DFT results

chalcopyrite CuAlS2 (I-42d); DFT-HSE06; lattice constant a 5.341 Å; lattice constant c 10.48 Å; density 3.438 g/cm³; mean distance to the nearest neighbour 2.280 Å; shortest distance from Al to its first shell of neighbours 2.262 Å; longest distance from Al to its first shell of neighbours 2.262 Å [experiment: a = 5.312, c = 10.42 Å (diffraction), density = 3.47 g/cm³ (chalcopyrite)]
InAlAsSb (P2221); DFT-r2SCAN; lattice constant a 6.124 Å; lattice constant b 6.133 Å; lattice constant c 6.116 Å; density 4.894 g/cm³; mean distance to the nearest neighbour 2.589 Å
orthorhombic Au2NiZn (Pmmm, #47); DFT-r2SCAN; lattice constant a 2.899 Å; lattice constant b 3.507 Å; lattice constant c 5.776 Å; density 14.65 g/cm³; mean distance to the nearest neighbour 2.686 Å
monoclinic Ba2PbSSe3Sn (Pm, #6), uniaxial [001] strain of +1%; DFT-PBEsol; lattice constant a 7.611 Å; lattice constant b 4.403 Å; lattice constant c 7.802 Å; density 5.867 g/cm³; mean distance to the nearest neighbour 2.981 Å; shortest distance from Se to its first shell of neighbours 2.860 Å